Calculated properties

When Mo3Ni2O12 (Pbcn) is calculated with r2SCAN+U, the enthalpy of formation is -1.55 eV per atom.
When delafossite CuN2Ta is calculated with HSE06, the computed Eg (direct) is 1.75 eV and the computed band gap with SOC is 1.45 eV. Measurements on it find a band gap of 1.5 eV (delafossite, powder, diffuse reflectance).
When Ag3Po2 (P21/m) is calculated with r2SCAN, the net magnetic moment μ is 0.00 Bohr magnetons per atom.
When the (001) surface of orthorhombic SrSnO3 (Pnma) is calculated with r2SCAN, the specific surface energy is 1.41 J/m².
When CrF6Li (R-3) is calculated with r2SCAN+U+rVV10, the enthalpy of formation is -2.56 eV per atom.
When a CoO6Sr2Ta(11-3) slab (Cm) is calculated with r2SCAN, the specific surface energy is 1.17 J/m².
We ran HSEsol on O3TiTl2 (P-1) and found that its net magnetic moment μ is 0.00 Bohr magnetons per atom.
When an O24Pb4Pt3Sn5(20-1) slab (P2) is calculated with r2SCAN, the specific surface energy is 1.19 J/m².
We ran HSE06 on Ge2Li2Mg3Se8 (Pc) and found that its computed E_gap is 2.75 eV.
We ran r2SCAN on CsCu2PS4 (Pmn21) and found that its cell volume per atom is 25.0 Å³ per atom.
When the (02-21) surface of C49O (R3m) is calculated with r2SCAN (remark: may be polar), the specific surface energy is 3.86 J/m².
We ran HSE06 on B3C3Lu (P63/mcm) and found that its computed E_gap is 0.00 eV.
We ran r2SCAN on the (001) surface of Mn2Cr5SbO12 (P-1) and found that its non-dissociative H2 adsorption energy with the r2SCAN functional is -0.27 eV.
When PbS2Sc (R-3m) is calculated with r2SCAN, the enthalpy of formation is -1.44 eV per atom.
When LaHfTaO6 (Pna21) is calculated with r2SCAN, the computed Eg (direct) is 4.60 eV.
We ran r2SCAN+rVV10 on AsGeO6Sb (P3) and found that its net magnetic moment μ is 0.00 Bohr magnetons per atom.
We ran r2SCAN on B2Co13Y3 (P6/mmm) and found that its net magnetic moment μ is 0.97 Bohr magnetons per atom.
We ran r2SCAN on Dy2O3 (R-3c) and found that its ρ is 8.54 g cm⁻³ and its energy above the convex hull of competing phases is 50 meV per atom. In experiments on Dy2O3 (Ia-3), the density is 8.16 g/cm³.
When Ba2ClInO3 (P4/nmm) is calculated with r2SCAN+rVV10, the modulus of rigidity is 37 GPa and the elastic modulus (E) is 97 GPa.
When BOsZr (Pmma) is calculated with r2SCAN, the ρ is 12.08 g cm⁻³, the cohesive energy Ec is 7.37 eV per atom and the DOS(EF) is 0.213 per eV per atom.
We ran r2SCAN on FeNi12OsZn2 (P4/mmm) and found that its net magnetic moment μ is 0.68 Bohr magnetons per atom.
We ran r2SCAN+rVV10 on HgSeTa7Te (P4/nmm) and found that its enthalpy of formation is -0.24 eV per atom.
We ran r2SCAN on CsF4Gd (Pmma) and found that its ρ is 5.15 g cm⁻³, its energy above the convex hull of competing phases is 33 meV per atom and its cohesive energy Ec is 5.27 eV per atom.
When Ga2HfIr5 (I4/mmm) is calculated with r2SCAN, the energy above the convex hull of competing phases is 12 meV per atom and the DOS(EF) is 0.35 per eV per atom.